Crystal & Symmetry & Case & Functional & Volume per atom [A^3/atom] & measured \\
\hline
Zr₂TiSiO₈ & Cmm2 & - & MACE-MPA-0 (machine-learned potential) & 11.2 & - \\
tetragonal HfO₂ & - & under 5 GPa pressure & DFT (r2SCAN) & 10.7 & HfO2 (P21/c) at ambient pressure: volume = 11.53 Å³/atom (diffraction) \\
1T-SnSe₂ & - & - & r2SCAN+rVV10 & 26.4 & volume = 25.64 Å³/atom (diffraction) \\
Sn₂F₃I & Cmcm & ε_[100] = +0.5%, uniaxial & DFT-PBEsol & 21.8 & unstrained Sn2F3I (Cmcm): volume = 22.97 Å³/atom (diffraction) \\